Simulation summary

| compound | space group | system | theory | remark | result | experiment |
|---|---|---|---|---|---|---|
| CoNiSi4 | P4/mmm | - | WC+SOC | - | density of states within about 0.2 eV of the Fermi energy 0.188 states/eV per atom | - |
| YGe₂SbTe₅ | P3m1 | +0.8% uniaxial strain along [0001] | HSE06@PBE | - | theoretical min. direct gap 0.844 eV | - |
| HfSnS₄ | - | 2D sheet | DFT-PBE | - | electron affinity 6.26 eV | - |
| PrBi₂O₄Cl | P4/mmm | - | DFT-r2SCAN | doubtful: the cells may be in different spin or electronic states, so their differences needn't come from the stated change | density of states within about 0.2 eV of the Fermi energy 0.197 states/eV per atom; spin polarisation near the Fermi level 86.71 %; largest local magnetic moment (spin contribution) 1.765 μ_B | - |
| Sc₅Al₂P₇ | C2/m | - | SevenNet-l3i5 (machine-learned potential) | - | atomic volume 18.1 Å³/atom | - |
| Re2S3Se | P3m1 | - | PBE+D3(BJ) | - | atomic volume 17.3 Å³/atom | - |
| Hg2Zn5S6Te | R3m | +2% biaxial strain in the (0001) plane | PBEsol+U | - | theoretical bandgap energy 0.00 eV | - |
| SrBaTi₂O₆ | P4/mmm | - | rigid-ion Morse (force field) | - | atomic volume 12.4 Å³/atom | - |
| fluorite-type Al2Cu | Fm-3m | +1% biaxial strain in the (111) plane | DFT-PBE | - | density of states within about 0.2 eV of the Fermi energy 0.289 states/eV per atom; mean Fermi speed 11.24 10⁵ m/s; ΔE vs. the undeformed cell 1.955 meV/atom; mean biaxial stress (tension positive) 1.942 GPa | - |
| BaAgAs | P6₃/mmc | -1.5% uniaxial strain along [0001] | SevenNet-l3i5+D3(BJ) (machine-learned potential) | - | ΔE vs. the undeformed cell 0.914 meV/atom; applied uniaxial stress (σ > 0 for tension) -0.709 GPa | - |
| Ir₃Rh | C2/m | +1.12% shear strain between [100] and [010] | DFT-r2SCAN | - | density of states within about 0.2 eV of the Fermi energy 0.923 states/eV per atom | - |
| BaMgTe₄ | P2₁/c | - | DFT-PBEsol | - | Hill shear modulus 10.78 GPa; aggregate Young's modulus Y (VRH) 28.98 GPa | - |
| In₂S₂Te | I4₁md | - | DFT-r2SCAN | - | formation enthalpy -0.65 eV atom⁻¹ | - |
| TaW₂SnSe₃S₅ | P3m1 | +2.4% biaxial strain in the (0001) plane, other dimensions held | rev-vdW-DF2 | doubtful: the result may owe much to the strain of another method's geometry | density of states within about 0.4 eV of the Fermi energy 0.319 states/eV per atom | - |
| NiAs-type chromium monoantimonide | P6₃/mmc | - | optB88-vdW | doubtful: it includes the strain energy of another functional's geometry | formation enthalpy 0.15 eV atom⁻¹ | formation enthalpy -6 kJ/mol (give or take 0.028, at 298 K, by direct synthesis calorimetry) |
| WMo₆C₇ | P6̄m2 | -0.8% biaxial strain in the (11-20) plane | MACE-MPA-0 (machine-learned potential) | - | atomic volume 10.2 Å³/atom | - |
| BP | P-6m2 | -2% biaxial strain in the (0001) plane | DFT (LDA) | - | lowest zone-center optical phonon frequency (negative if imaginary) 40.85 cm^-1 | - |
| WSnS₄ | Pmma | - | PBE+D3(BJ) | - | lowest zone-center optical phonon frequency (negative if imaginary) 18.44 cm^-1 | - |
| CdZnTe₂ | P3m1 | +0.75% uniaxial strain along [11-20] | PET-MAD-S 1.6 (machine-learned potential) | - | lowest zone-center optical phonon frequency (negative if imaginary) 32.98 cm^-1 | - |
| SnGeCO | P3m1 | - | MACE-MPA-0 (machine-learned potential) | - | atomic volume 16.8 Å³/atom | - |
| Ga₄As₃P | Cm | -1% biaxial strain in the (001) plane | DFT (LDA) | - | me* 0.10 m_e | GaP0.25As0.75 (alloy, F-43m): electron mass 0.15 m_e (5.7e+18 carriers per cm³, 300 K, n-type, reflectivity and Faraday rotation) |
| GeSiN₂O | Cm | +2% biaxial strain in the (001) plane, other dimensions held | DFT-PBEsol | - | theoretical bandgap energy 3.29 eV | - |
| Mo (molybdenum) | Im3̄m | - | optB86b-vdW | - | theoretical bandgap energy 0.00 eV | band gap 0 eV (a metal, no gap) |
| Pb2Ge3Si3 | Cm | - | DFT-PBE | doubtful | density of states within about 0.2 eV of the Fermi energy 0.053 states/eV per atom | - |